First-principles data

Pt$_2$ScY$_2$ (R$\bar{3}$, no. 148) by r²SCAN -> calculated energy band gap 0.00 eV
InPt$_2$K$_2$ (C2/c, no. 15) by HSE -> calculated energy band gap 0.00 eV
VInO$_4$ (P$\bar{1}$, no. 2) by r²SCAN -> calculated energy band gap 2.46 eV
Ti$_3$Zn$_2$Se$_2$S$_6$ (P4$_3$32, no. 212) by HSE -> calculated energy band gap 0.62 eV
Ba3SiO4(O2) (C2/c) by HSE -> calculated energy band gap 5.51 eV
AlNb$_2$Sc$_2$C$_2$Br (P6$_3$/mmc, no. 194) by r²SCAN -> calculated energy band gap 0.00 eV
ordered Mg$_{0.75}$Zn$_{0.25}$O (Cm, no. 8) by r²SCAN -> calculated energy band gap 3.41 eV
SnGaSbO$_6$ (P4$_2$nm, no. 102) by HSE -> calculated energy band gap 3.13 eV
AcLuSe$_3$ (Pnma, no. 62) by r2SCAN+rVV10 -> calculated energy band gap 2.51 eV
ULiO$_3$F (Pnma, no. 62) by HSE -> calculated energy band gap 3.63 eV
Al$_2$Ru (P6$_2$22, no. 180) by HSE -> calculated energy band gap 0.69 eV; vs measured: Al2Ru (Fddd): band gap 0.3 eV (polycrystal, 95% dense, Arrhenius fit of resistivity above 500 K)
W$_{22}$V$_3$Al$_{15}$O$_{96}$ (P1, no. 1) by r²SCAN -> calculated energy band gap 0.29 eV
InCuS$_2$ (Pna2$_1$, no. 33) by HSE -> calculated energy band gap 1.34 eV; vs measured: InCuS2 (chalcopyrite, I-42d): band gap 1.55 eV
Sn$_4$Li$_2$B$_9$N$_9$Se$_8$ (P3m1, no. 156) by HSE -> calculated energy band gap 0.00 eV
V$_2$HfO$_6$ (C2/m, no. 12) by HSE -> calculated energy band gap 2.97 eV
NbTlO$_3$ (P1, no. 1) by HSE -> calculated energy band gap 1.83 eV